Computed values

Ag₃Ge [Pm3̄m, No. 221] / LDA / elastic constant C44 36.71 GPa / Poisson's ratio (Hill average) 0.395 / longitudinal speed of sound in a polycrystal 3.982 km/s / transverse speed of sound in a polycrystal 1.661 km/s / elastic Debye temperature 220.7 K
CsBrF₆ (caesium hexafluorobromate) [R3̄m, No. 166], +1.5% biaxial strain in the (11-20) plane / LDA / volume 16 Å³/atom; vs experiment: unstrained CsBrF6 (R-3): volume = 17.48 Å³/atom (diffraction)
MgCdZnO₃ [P3m1, No. 156], at 10 GPa / HSE06 / calculated smallest direct gap 1.928 eV
KLi₂P [Fm3̄m, No. 225] / r²SCAN (remark: without LO-TO splitting) / highest zone-center phonon frequency 284 cm-1
RaCd₂As₂ [P3̄m1, No. 164] / r²SCAN / lowest optical phonon at the zone centre (negative if imaginary) 55.30 cm⁻¹
KHg₂AlS₄ [I222, No. 23], at 1 GPa / r2SCAN+rVV10+SOC / calculated smallest direct gap 2.080 eV
TaIr₄Al₅ [P4/mmm, No. 123] / OFR2 / density of states within about 0.2 eV of the Fermi level 0.237 states/eV per atom
ordered In₀.₂₅Al₀.₇₅P₀.₇₅Sb₀.₂₅ [R3m, No. 160] / vdW-DF-cx / calculated smallest direct gap 0.663 eV